Calculated properties

Q: What does DFT-r2SCAN give for ZrTaAu8 (Cmmm, orthorhombic)?
A: The lattice constant a is 4.278 Å, the lattice constant b is 19.67 Å, the lattice constant c is 4.264 Å, the density is 17.11 g/cm³ and the mean distance to the nearest neighbour is 2.884 Å.

Task: estimate the r²SCAN-L result for Pd3Co (P63/mmc, hexagonal).
Answer: net magnetic moment 0.77 μB/atom
Experiment gives Pd3Co (phase not stated) a saturation moment per atom of 0.84 μB.

Q: What does DFT-HSE06 give for Hf3Zr3GeSi2 (P-62m) (+1.5% biaxial strain in the (11-20) plane, other dimensions held)?
A: The density of states within about 0.2 eV of the Fermi level is 0.365 states/eV per atom, the energy relative to the unstrained cell is 8.599 meV/atom and the mean in-plane stress, positive in tension is 4.478 GPa.

Task: estimate the DFT-HSE06 result for BaAg2GeS4 (I222, orthorhombic).
Answer: volume 24.0 Å³/atom
As measured, BaAg2GeS4 (I-42m) has a volume of 23.36 Å³/atom (diffraction).

Q: What does DFT-HSE06 give for MnRh2Al (P4/mmm, tetragonal)?
A: The volume is 13.7 Å³/atom.

Task: estimate the rVV10 result for InAl3STe5 (Cm, monoclinic).
Answer: volume 31.1 Å³/atom

Task: estimate the PET-OMat-S (machine-learned potential) result for FeCoNi (Pnma, orthorhombic).
Answer: formation energy 0.00 eV/atom

Task: estimate the HSE03 result for Pd8Cu (I4/mmm).
Answer: volume 14.7 Å³/atom

Q: What does DFT-HSE06 give for ZrTiV3Ir (R3m, rhombohedral)?
A: The computed band gap is 0.00 eV.

Task: estimate the vdW-DF2 result for SrCu3Si4O12 (Im-3, cubic) (remark: doubtful).
Answer: mean electron effective mass 8.82 m_e

Task: estimate the SG4 result for ScInSe2 (P-3m1).
Answer: formation energy -1.12 eV/atom

Task: estimate the DFT-PBEsol result for Rh5Co (P2/m, monoclinic) (spins up-up-down).
Answer: mean distance to the nearest neighbour 2.609 Å

Q: What does rev-vdW-DF2 give for ordered Mo0.75W0.25Te2 (Imm2, orthorhombic) (-0.75% biaxial strain in the (010) plane)?
A: The volume is 25.1 Å³/atom.

Task: estimate the DFT-HSE06 result for K5AgO2Se (P4/mmm) (+2% uniaxial strain along [001]).
Answer: computed smallest direct gap 2.788 eV, hole mass (harmonic mean over directions) 2.098 m_e, energy relative to the unstrained cell 1.546 meV/atom and uniaxial stress, positive in tension 0.833 GPa

Q: What does DFT-r2SCAN give for CoIr2Al4 (C2/m, monoclinic)?
A: The density is 9.063 g/cm³, the mean distance to the nearest neighbour is 2.446 Å, the lattice constant a is 12.79 Å, the lattice constant b is 2.855 Å, the lattice constant c is 6.316 Å and the β of the conventional cell is 118.9 °.

Q: What does DFT-PBEsol give for Zn4SSe2Te (I-42m, tetragonal)?
A: The hole mass (harmonic mean over directions) is 0.258 m_e, the shear modulus (Hill average) is 28.68 GPa, the Young's modulus (Hill average) is 74.84 GPa, the elastic constant C11 is 87.93 GPa and the elastic constant C12 is 51.60 GPa.

Task: estimate the BEEF-vdW result for LaCuSi (P4/nmm).
Answer: density of states within about 0.2 eV of the Fermi level 0.592 states/eV per atom

Q: What does SevenNet-l3i5 (machine-learned potential) give for Cd3Dy (I4/mmm) (remark: doubtful)?
A: The formation energy is -0.27 eV/atom.

Q: What does PET-OMat-S (machine-learned potential) give for Y2Ag2Ga3 (C2/m, monoclinic)?
A: The formation energy is -0.45 eV/atom.

Q: What does DFT-r2SCAN give for Ir2PtPd (P4/mmm)?
A: The formation energy is 0.16 eV/atom.

Task: estimate the DFT-r2SCAN result for Au2InPd7Sn2 (Cm, monoclinic) (at 20 GPa).
Answer: longest distance from In to its first shell of neighbours 2.966 Å and change in volume -9.887 %

Q: What does DFT-HSE06 give for HgZnSeTe (Cc)?
A: The volume is 28.9 Å³/atom.

Q: What does r²SCAN+D3(BJ) give for MgSc4Al5 (P4/mmm, tetragonal) (+3% biaxial strain in the (001) plane, other dimensions held)?
A: The density of states within about 0.2 eV of the Fermi level is 0.533 states/eV per atom, the energy relative to the unstrained cell is 17.02 meV/atom and the mean in-plane stress, positive in tension is 4.540 GPa.

Q: What does r²SCAN+D3(BJ) give for LaFCl2 (R3m, rhombohedral) (+1% uniaxial strain along [1-100])?
A: The hole mass (harmonic mean over directions) is 1.135 m_e, the energy relative to the unstrained cell is 0.565 meV/atom and the uniaxial stress, positive in tension is 0.799 GPa.

Q: What does DFT-PBEsol give for Sc3Pt4Zn2 (C2/m)?
A: The computed band gap is 0.00 eV.

Task: estimate the SevenNet-l3i5 (machine-learned potential) result for ScTiTa2O8 (P2, monoclinic).
Answer: bulk modulus 173 GPa

Task: estimate the DFT-PBEsol result for Ca3Y (Cmmm).
Answer: density of states within about 0.2 eV of the Fermi level 1.763 states/eV per atom, mean Fermi velocity 1.626 10⁵ m/s and energy relative to the P4/nmm structure 59.59 meV/atom

Task: estimate the DFT-PBEsol result for monoclinic iron(III) niobate (P2/c, monoclinic) (+2% biaxial strain in the (001) plane) (remark: doubtful: the gap is so narrow that the bands may be inverted).
Answer: hole mass (harmonic mean over directions) 1.048 m_e

Task: estimate the DFT (LDA) result for CdSb4Te7 (P-3m1) (remark: doubtful: the gap is so narrow that the bands may be crossed or inverted).
Answer: computed smallest direct gap 0.086 eV

Q: What does r²SCAN-L give for Sb2InSn (P4/mmm, tetragonal) (-2% biaxial strain in the (001) plane) (remark: doubtful)?
A: The energy relative to the unstrained cell is 11.85 meV/atom.

Q: What does DFT-HSE06 give for calcium hexafluorosilicate (R-3, rhombohedral) (-1% uniaxial strain along [0001])?
A: The lattice constant c is 13.55 Å, the mean distance to the nearest neighbour is 1.763 Å, the shortest distance from F to its first shell of neighbours is 1.692 Å and the longest distance from F to its first shell of neighbours is 1.692 Å.
In the lab, unstrained CaSiF6 (R-3) shows a = 5.35, c = 13.583 Å (laboratory powder X-ray diffraction).

Task: estimate the DFT-HSE06 result for TiPt2Al5 (P2/m).
Answer: computed band gap 0.00 eV